formula	symmetry	functional	remark	volume [Å3/atom]	measured
C8H6BrN3O2	P-1	rVV10	-	10.6	volume 11.27 Å³/atom (298 K, diffraction)
C4H10O	P1, No. 1	rVV10	doubtful	7.4	volume 7.99 Å³/atom (110 K, diffraction)
La2CrCu3P4	P-4m2, No. 115	GGA-PBEsol	-	16.4	-
Cd2ZnS3	P3m1	DFT-LDA	-	21.9	-